formula  symmetry  case  experiment  functional  remark  result
thallium thiogallate  P-6m2  -  -  PET-OMat-S+D3(BJ) (machine-learned potential)  without LO-TO splitting  highest zone-center phonon frequency 321 cm-1
alpha-germanium  -  -  volume = 22.64 Å³/atom (298 K, diffraction)  SCAN  -  volume 23 Å³/atom
ordered Hf0.5Ti0.5B  P2_1/m  -  -  AM05  -  density of states within about 0.2 eV of the Fermi level 0.508 states/eV per atom
Zr9Cr4Fe  P6_3/mmc  -  -  DFT (PBE)  -  largest spin moment on one atom 0.880 μB
AgCu7O4  P2/m  -  -  MACE-MPA-0+D3(BJ) (machine-learned potential)  -  volume 13 Å³/atom
W2Mo2Se7Te  P3m1  -  -  PBE+D3(BJ)  -  lattice constant a 3.305 Å; lattice constant c 25.77 Å; density 8.444 g/cm³; mean distance to the nearest neighbour 2.549 Å; shortest distance from W to its first shell of neighbours 2.540 Å; longest distance from W to its first shell of neighbours 2.541 Å
GaAlB2N4  P1  P1 configuration, 54% heteroatomic pairs  -  DFT (PBEsol)  -  volume 8 Å³/atom
MgAgAs-type TiPtGe  -  +1% biaxial strain parallel to (111)  unstrained TiPtGe (F-43m): a = 5.935 Å (powder, diffraction)  DFT (PBEsol)  -  lattice constant a 5.944 Å; density 9.982 g/cm³; mean distance to the nearest neighbour 2.558 Å; shortest distance from Pt to its first shell of neighbours 2.557 Å; longest distance from Pt to its first shell of neighbours 2.580 Å; strain normal to the (111) plane -0.764 %
vanadium(II) selenide  P6_3/mmc  -  -  DFT (PBEsol)  not the ground state  formation energy -0.5 eV/atom
Cu2InGaO4  P-3m1  -  -  DFT (PBE)  doubtful  mean electronic relative permittivity 5.638; long-wavelength refractive index (mean over directions) 2.374
β-GaAlO3  -  -  -  DFT-LDA  -  formation energy -2.7 eV/atom
ZrMg3  Pm-3m  -  -  DFT-LDA  -  density of states within about 0.2 eV of the Fermi level 0.919 states/eV per atom; mean Fermi velocity 3.426 10⁵ m/s
B8 iron monoxide  -  +4.5% [11-20] uniaxial strain  -  DFT (PBE)  -  net magnetic moment 0.0 μB/atom
MgCo6Si4Ge2  P3m1  -2% biaxial strain in the (0001) plane  -  DFT (PBEsol)  -  volume 12 Å³/atom
CuSn  R-3m  -  -  PBE+SOC  -  density of states within about 0.2 eV of the Fermi level 0.352 states/eV per atom; mean Fermi velocity 11.89 10⁵ m/s
HfPtS4  P2/m  -3.6% biaxial strain parallel to (100)  -  GW (G₀W₀@PBE)  -  theoretical smallest direct gap 1.461 eV